Simulation summary

GaAlNP (Pmn21), neutral N self-interstitial, 32-atom simulation cell by HSE06 -> theoretical widest band gap in the vicinity of the Fermi level 0.640 eV, theoretical HOMO-LUMO gap 0.640 eV
intermetallic TaMo10 (C2/m) by PET-MAD-S 1.6 (machine-learned potential) -> formation energy per atom -0.05 eV per atom
Ge8SSe5Te2 (Pm), Sb substituting for Ge (site 6 of 8), 1 in 16 by r2SCAN+rVV10 -> lattice constant a 8.879 Å, b-axis lattice constant 3.884 Å, c-axis lattice parameter 12.18 Å, average distance from the dopant site to its 3 nearest neighbors 2.763 Å, relative variation of the volume per atom -0.367 %
Co2Sb3 (R-3c), neutral N interstitial, 30-atom cell, Co-rich by HSE06 (remark: doubtful: it includes the strain energy of another functional's geometry) -> defect formation energy 1.78 eV
orthorhombic AgCNS, Zn-on-Ag substitution, 1 in every 8 substituted by r2SCAN -> theoretical widest band gap in the vicinity of the Fermi level 2.154 eV, theoretical HOMO-LUMO gap 0.000 eV [measured: AgCNS (C2/c): band gap = 3.4 eV (powder, nanostructure, diffuse reflectance)]
As2Se3 (C2/m), Re-on-As substitution (6-fold site), 1 in every 12 substituted by r2SCAN+rVV10 -> lattice constant a 13.50 Å, b-axis lattice constant 3.740 Å, c-axis lattice parameter 9.455 Å, average distance from the dopant site to its 6 nearest neighbors 2.529 Å, relative variation of the volume per atom -1.870 %
silver tin selenide (Ag4SnSe5), film, in (001) orientation,, ≈8 Å thick, Sn → Pb substitution at the outermost Sn sites by SOGGA -> density of electronic states g(E) within roughly 0.2 eV on either side of the Fermi level 0.709 states/eV per atom
intermetallic Y3PtGa3 (P-1) by r2SCAN -> lattice constant a 4.322 Å, b-axis lattice constant 5.753 Å, c-axis lattice parameter 13.60 Å
zirconium titanium niobium nitride (Zr2Ti4NbN7) (R-3m) by r2SCAN -> density of electronic states g(E) within roughly 0.4 eV on either side of the Fermi level 0.394 states/eV per atom
manganese aluminum oxide (Mn2AlO6) (P-31m) by r2SCAN -> cell volume per atom 9.0 Å^3/atom
SiSn (P2/m), neutral Si antisite on the Sn site (next to 4 Sn), 24-atom simulation cell by PBEsol -> average displacement of first-nearest-neighbor atoms away from the defect site -0.153 Å, largest displacement of a host atom 0.223 Å
Zr2InN, (11-20) film, about 10 Å thick (on the ordered crystal's own axes), with Al for the outermost In by HSE06 -> density of electronic states g(E) within roughly 0.2 eV on either side of the Fermi level 0.349 states/eV per atom
SrNi2Si2 (I4/mmm), (101) surface, 3.7 Å film by PBEsol+DMFT -> theoretical band gap 0.00 eV
intermetallic LaPdGaAl2 (100) surface (Imm2), 8.6 Å thick film by optB88-vdW -> work function 3.94 eV
CdTe (P42/mnm), (001) surface, 11.5 Å film by vdW-DF-cx (remark: doubtful: it includes the strain energy of another functional's geometry) -> surface formation energy 0.34 J m⁻²
intermetallic LaAg2Zn (R-3m) by LDA (remark: doubtful: it includes the strain energy of another functional's geometry) -> formation energy per atom -0.22 eV per atom